First-principles data

PbSe (R3m, rhombohedral)
functional: PET-MAD-S 1.6 (machine-learned potential)
volume: 34.3 Å³ per atom
measured: PbSe (Fm-3m): volume = 28.67 Å³/atom (298 K, diffraction)

SrPdAuSiGe (C2, monoclinic)
functional: GAM
volume: 20.4 Å³ per atom

B4PAsSb2 (R3m, rhombohedral), under uniaxial strain of +1% in the [11-20] direction, other dimensions fixed
functional: hybrid DFT (HSE06)
lowest optical phonon at the zone centre (negative if imaginary): 83.98 cm⁻¹

K2HSI (P21/m)
functional: DFT-PBEsol
energy of formation: -1.13 eV per atom

ordered InTe0.25Se0.5S0.25 (Pm, monoclinic)
functional: HSE06+D3(BJ)
bulk modulus: 31 GPa

LiYS2 (I41/amd)
functional: MACE-MPA-0+D3(BJ) (machine-learned potential)
lowest optical phonon at the zone centre (negative if imaginary): 98.28 cm⁻¹

Ag2Au3Zn (P4/mmm, tetragonal), in the unit cell of Ag2Pd3Zn
functional: PET-OMat-S (machine-learned potential)
lowest optical phonon at the zone centre (negative if imaginary): 64.44 cm⁻¹

Ca3La2 (R-3m, rhombohedral), at a pressure of 8 GPa
functional: DFT (r2SCAN)
remark: without LO-TO splitting
top optical phonon: 208 cm⁻¹

ordered In0.5Ga0.5S0.5Te0.5 (Pm, monoclinic)
functional: DFT-PBEsol
shortest distance from S to its first shell of neighbours: 2.334 Å
longest distance from S to its first shell of neighbours: 2.567 Å

CaGeP2O8 (C2/m), on the lattice of SrGeP2O8
functional: WC
calculated band gap: 4.16 eV

IrSi (Pnma, orthorhombic), in the unit cell of NiSi
functional: DFT-PBEsol
density of states within about 0.4 eV of the Fermi level: 0.459 states/eV per atom

LaGaGe (P6/mmm)
functional: MACE-MPA-0 (machine-learned potential)
shear modulus (Hill average): 39.45 GPa
Young's modulus (Hill average): 98.84 GPa
elastic constant C11: 121.3 GPa
elastic constant C12: 58.00 GPa
elastic constant C13: 35.41 GPa
elastic constant C33: 105.3 GPa

NbPd5Zn (P4/mmm, tetragonal)
functional: DFT-PBEsol
remark: without LO-TO splitting
top optical phonon: 255 cm⁻¹

In4LiI5 (R-3m, rhombohedral)
functional: HISS+SOC
volume: 39.4 Å³ per atom

TiPtCu2 (P4/mmm, tetragonal)
functional: DFT-PBEsol
remark: without LO-TO splitting
top optical phonon: 244 cm⁻¹

TiN
functional: WC
density of states within about 0.4 eV of the Fermi level: 0.406 states/eV per atom

ScAlSn (I4/mmm, tetragonal)
functional: DFT (LDA)
volume: 19.8 Å³ per atom

scheelite-type SrMoO4 (I41/a)
functional: DFT (r2SCAN)
shear modulus (Hill average): 35.78 GPa
Young's modulus (Hill average): 92.32 GPa
elastic constant C11: 123.3 GPa
elastic constant C12: 62.04 GPa
elastic constant C13: 46.30 GPa
elastic constant C33: 108.5 GPa
measured: shear modulus = 33 GPa, Young's modulus = 87 GPa, C11 = 115.4 GPa (tetragonal), C12 = 62 GPa (ultrasound velocities), C13 = 48 GPa (ultrasound velocities), C33 = 104 GPa (tetragonal, single crystal, 298 K)

LaPtNiSn (R3m, rhombohedral)
functional: DFT (r2SCAN)
resistivity times mean free path, ρλ (in the basal plane): 11.03 10⁻¹⁶ Ω m²
resistivity times mean free path, ρλ (along c): 29.12 10⁻¹⁶ Ω m²

L12 Pt3Sn (Pm-3m, cubic), (001) biaxial strain, ε = +1%
functional: DFT (r2SCAN)
calculated band gap: 0.00 eV

anti-CdI2-type Ti2O
functional: DFT (LDA)
volume: 11.6 Å³ per atom

CuSi2 (Fm-3m, cubic)
functional: MACE-MPA-0 (machine-learned potential)
elastic constant C11: 97.78 GPa
elastic constant C12: 86.69 GPa
elastic constant C44: -24.97 GPa

Pb2Hg2Zn3Te7 (R3m, rhombohedral)
functional: DFT (r2SCAN)
mean electron mass: 0.66 electron masses

YAlO3 perovskite, (001) biaxial strain, ε = -1.6%
functional: mBEEF
volume: 10.0 Å³ per atom
measured: unstrained YAlO3 (P63/mmc): volume = 12.34 Å³/atom (diffraction)

zincblende AlN, applied [001]–[110] shear of +1.2%
functional: DFT-PBEsol
lowest optical phonon at the zone centre (negative if imaginary): 644.7 cm⁻¹

LaPtIn3 (I4mm), +1% biaxial strain in the (001) plane
functional: PET-OMAD-S (machine-learned potential)
remark: doubtful: it relaxed to a cell whose proportions differ from the given one's by over 8%; without LO-TO splitting
top optical phonon: 187 cm⁻¹

Sc3S4 (I4/mmm), -1.6% biaxial strain in the (100) plane
functional: r2SCAN+D3(BJ)
density of states within about 0.2 eV of the Fermi level: 0.257 states/eV per atom
energy relative to the unstrained cell: 7.651 meV/atom
mean in-plane stress, positive in tension: -4.161 GPa

Zr2WV3 (R-3m, rhombohedral)
functional: DFT-PBEsol
volume: 16.5 Å³ per atom

ordered Na0.5Li1.5BF5 (C2/m, monoclinic), +1% (001) biaxial strain, out-of-plane dimension fixed
functional: hybrid DFT (HSE06)
remark: without LO-TO splitting
top optical phonon: 1110 cm⁻¹

CoF3 (R-3c)
functional: TM
calculated band gap: 0.00 eV

Ga2B2As3Sb (Cm, monoclinic)
functional: PET-OMAD-S (machine-learned potential)
energy of formation: 0.06 eV per atom

Ni2In2Sb (P-3m1, trigonal), in the unit cell of Au2In2Sb
functional: DFT-PBEsol
lowest optical phonon at the zone centre (negative if imaginary): 22.81 cm⁻¹